formula & symmetry & system & method & remark & result & measured \\
\hline
tetragonal HfIr8 & I4/mmm, tetragonal & - & DFT-PBEsol & - & formation energy from the elements -0.2 eV per atom & - \\
monoclinic HfSn3S8 & Pm, monoclinic & neutral S vacancy defect (VS) (site 4 of 8), 24-atom simulation cell, with respect to the elemental phases & optB88-vdW & doubtful: it includes the strain energy of another functional's geometry & E_f 1.6 eV & - \\
trigonal Pd2AuSe3 & P-3m1, trigonal & - & optB88-vdW & - & density of states N(E) averaged over approximately EF ± 0.4 eV 0.368 states/eV per atom & - \\
wurtzite cadmium(II) selenide & P6_3mc, hexagonal & Si dopant on a Se site (SiSe), on 1 of 18 sublattice sites & r²SCANh & - & total magnetic moment per cell 2 μB; highest spin magnetic moment among all atomic sites 0.619 μB & - \\
monoclinic Ca4PBr5 & C2/m, monoclinic & Sb dopant on a P site (SbP), on 1 of 4 sublattice sites & DFT (LDA) & doubtful: it includes the strain energy of another functional's geometry & substitutional energy 1.0 eV & - \\
In6GaAs7 & I-4m2 & neutral As vacancy (site 2 of 4), 28-atom cell & DFT-r2SCAN & - & calculated E_gap (HOMO-LUMO) 0.000 eV & - \\
orthorhombic Cd3Se2Te & Imm2, orthorhombic & (0 1 0)-oriented surface, 6.6-Å-thick slab & DFT-PBEsol & - & valence band maximum below the vacuum level 5.3 eV & - \\
monoclinic Ni5Al2Ge & C2/m, monoclinic & - & HLE17 & doubtful: the average over energy may be far from the value at the Fermi level itself, and can even change the other way & density of states N(E) averaged over approximately EF ± 0.4 eV 0.497 states/eV per atom & - \\
tetragonal KTlSe2 & I4/mcm, tetragonal & - & DFT (LDA) & - & formation energy from the elements -0.7 eV per atom & - \\
monoclinic cobalt metaborate & C2/c, monoclinic & - & DFT-r2SCAN & not the ground state & unit-cell edge length a 9.365 Å; unit-cell parameter b 5.505 Å; c-axis lattice parameter 4.387 Å; lattice parameter β (conventional cell) 107.5 degrees & a = 9.346, b = 5.62, c = 4.433 Å (on the paper's own axes) \\
trigonal Fe5Si & P-3m1, trigonal & - & PBEsol+DMFT & - & long-time d-shell moment in the paramagnet (maximum over sites) 2.211 μB; largest instantaneous d-electron local moment 2.533 μB & - \\
monoclinic RbAgO2 & C2/c, monoclinic & (1 0 0)-oriented surface, 9.8-Å-thick slab & DFT-PBEsol & - & valence band maximum below the vacuum level 5.2 eV & - \\